Computed values

zinc-blende BP | PBE | mean atomic volume 11.7 A^3/atom [observed: volume 11.77 Å³/atom (diffraction)]
Sn2PdAu (P-3m1) | PBE (remark: doubtful: it includes the strain energy of another functional's geometry) | formation enthalpy -0.34 eV/atom
Ta2HfC3 (I4/mmm) | r2SCAN | density of states within about 0.2 eV of the Fermi energy 0.275 states/eV per atom
ZrHf3O8 (P1) | r2SCAN | formation enthalpy -3.88 eV/atom